DFT results

Compound & Symmetry & Case & Method & Remark & Mean atomic volume [A^3/atom] & experimental value \\
\hline
KY2CuS4 & Cmcm & - & DFT (PBEsol) & - & 22 & volume = 22.50 Å³/atom (diffraction) \\
hexagonal ordered Hg$_{0.5}$Zn$_{0.5}$S & No. 186 & [1$\bar{1}$00] axis strained uniaxially by +1.5% & PBE+D3(BJ) & - & 22 & - \\
cubic MnOsTi$_{2}$ & No. 225 & under 6 GPa & SevenNet-0 (machine-learned potential) & - & 14 & - \\
tetragonal ordered Mg$_{0.75}$Zn$_{0.25}$O & No. 123 & - & DFT (PBE) & - & 10 & - \\
orthorhombic GeHf$_{2}$O$_{8}$Zr & No. 25 & - & DFT (r2SCAN) & - & 11 & - \\
monoclinic O$_{5}$TaV & No. 10 & - & DFT (PBEsol) & - & 11 & O5TaV (Pnma): volume = 16.19 Å³/atom (diffraction) \\
monoclinic Mo$_{5}$N$_{6}$Ta & No. 12 & - & PET-MAD-S 1.6 (machine-learned potential) & - & 10 & - \\
CuNi4FeS8 & F-43m & +2% uniaxial strain along [111] & PET-OMAD-S (machine-learned potential) & - & 15 & - \\
NiSi2 & Fm-3m & - & GFN1-xTB (tight binding) & - & 15 & volume = 13.17 Å³/atom (diffraction) \\
HfTiN2 & P4/nmm & - & DFT (r2SCAN) & - & 11 & - \\
rhombohedral Cu$_{6}$Pt & No. 166 & under biaxial strain of -1% in the (0001) plane & PET-OMat-S (machine-learned potential) & - & 12 & - \\
K2AgCoF6 & Fm-3m & -0.5% biaxial strain in the (001) plane & PET-OMat-S (machine-learned potential) & - & 15 & - \\
orthorhombic AgGa$_{4}$ & No. 68 & - & DFT (PBEsol) & - & 18 & - \\
monoclinic ordered MoS$_{1.5}$Se$_{0.25}$Te$_{0.25}$ & No. 6 & - & PBE+D3(BJ) & - & 18 & - \\
rhombohedral ordered Ba$_{0.5}$Sr$_{0.5}$TiO$_{3}$ & No. 160 & under biaxial strain of -1% in the (0001) plane & DFT (PBEsol) & - & 12 & - \\
rhombohedral AlN$_{5}$Sc$_{2}$Y$_{2}$ & No. 166 & - & DFT (PBEsol) & - & 12 & - \\
Y2PbTiO6 & R32 & - & MACE-MPA-0+D3(BJ) (machine-learned potential) & - & 15 & - \\
CsBrF6 & R-3 & - & PBE+D3(BJ) & - & 19 & volume = 17.48 Å³/atom (diffraction) \\
tetragonal Cu$_{2}$IN & No. 115 & - & SevenNet-l3i5 (machine-learned potential) & doubtful: it relaxed to a cell whose proportions differ from the given one's by over 8% & 18 & - \\
hexagonal O$_{6}$Sc$_{2}$SnZn & No. 187 & - & DFT (PBE) & - & 13 & - \\
MoReS2Se2 & P3m1 & - & optB88-vdW & - & 20 & - \\
orthorhombic Hf$_{2}$N$_{4}$NbZr & No. 65 & - & PET-OMat-S (machine-learned potential) & - & 12 & - \\
cubic Se$_{2}$Ta & No. 205 & - & SevenNet-0 (machine-learned potential) & - & 22 & Se2Ta (P63/mmc): volume = 21.75 Å³/atom (diffraction) \\
monoclinic MgO$_{6}$Sn$_{5}$ & No. 8 & - & CHGNet 0.3.0 (machine-learned potential) & - & 20 & - \\
Cu2FeSnSe4 & I-42m & +1.5% biaxial strain in the (001) plane & DFT (PBEsol) & - & 22 & - \\
orthorhombic AsNa & No. 19 & under 2 GPa & DFT (LDA) & - & 22 & - \\
Al2PN & P-4m2 & - & MACE-MPA-0 (machine-learned potential) & - & 15 & - \\
α-MnS & - & - & DFT (PBE) & not the ground state & 16 & volume = 17.82 Å³/atom (diffraction) \\
rhombohedral ordered CdSe$_{0.5}$Te$_{0.5}$ & No. 160 & under 3 GPa & Stillinger-Weber (force field) & - & 29 & - \\
LaPd2Ge2 & I4/mmm & at 6 GPa & PET-MAD-S 1.6 (machine-learned potential) & - & 18 & - \\
cubic Cl$_{6}$Cs$_{2}$ScTl & No. 225 & under biaxial strain of -0.8% in the (001) plane & MACE-MPA-0 (machine-learned potential) & - & 35 & - \\
RbSn2AsBr2 & P-6m2 & - & rev-vdW-DF2 & - & 33 & - \\